First-principles data

compound & symmetry & system & experimental value & theory & volume [Å³/atom] \\
\hline
RhSn$_{2}$ & #64 & uniaxial strain ∥ [100]: +1% & unstrained RhSn2 (I4/mcm): volume 19.37 Å³/atom (diffraction) & DFT-r2SCAN & 20.6 \\